Computed values

DFT-HSE06 run on CaCuGe (space group P-6m2), on the lattice of SrCuGe finished: computed bandgap = 0.00 eV
optB86b-vdW run on α-GeSe, -1% biaxial strain in the (001) plane finished: computed bandgap = 0.79 eV; vs experiment: unstrained GeSe (Pnma): band gap 1.2 eV (optical)
DFT-r2SCAN run on Ba2ZrHfO6 (space group P4/mmm) finished: computed bandgap = 3.85 eV
M08-HX run on Ag3AuTeSe (space group R3) finished: computed bandgap = 3.67 eV
rSCAN run on NiPtAg2O4 (space group P2/m), -1.5% uniaxial strain along [010] finished: computed bandgap = 0.49 eV
HSEsol run on ScRhZnAu (space group Pmmm) finished: computed bandgap = 0.00 eV
PBEsol+D3 run on Cu2SnTe3 (space group Imm2), +0.8% biaxial strain in the (001) plane finished: computed bandgap = 0.00 eV
DFT-HSE06 run on Y2CN2O2 (space group P-3m1), +4.5% shear strain between [11-20] and [1-100] finished: computed bandgap = 5.18 eV
rSCAN run on La2PdGa (space group P4/mmm) finished: computed bandgap = 0.00 eV
DFT-PBEsol run on BeZnTe2 (space group P-4m2), +1.5% uniaxial strain along [001], other dimensions held finished: computed bandgap = 1.51 eV
r²SCAN-L run on HfTaIn4 (space group P4/mmm), +2% biaxial strain in the (001) plane, other dimensions held finished: computed bandgap = 0.00 eV
DD-r²SCANH run on SrO2 (space group Immm) finished: computed bandgap = 5.95 eV
DFT (LDA) run on W3Ta8Mo (space group Immm), at 16 GPa finished: computed bandgap = 0.00 eV
r²SCAN+SOC run on Hf2Ni (space group I4/mcm) finished: computed bandgap = 0.00 eV; vs experiment: band gap 0 eV (C16, a metal, no gap)
LDA (VWN) run on InAlPAs (space group R3m) finished: computed bandgap = 1.00 eV
DFT (LDA) run on Ti10AlGa (space group C2/m) finished: computed bandgap = 0.00 eV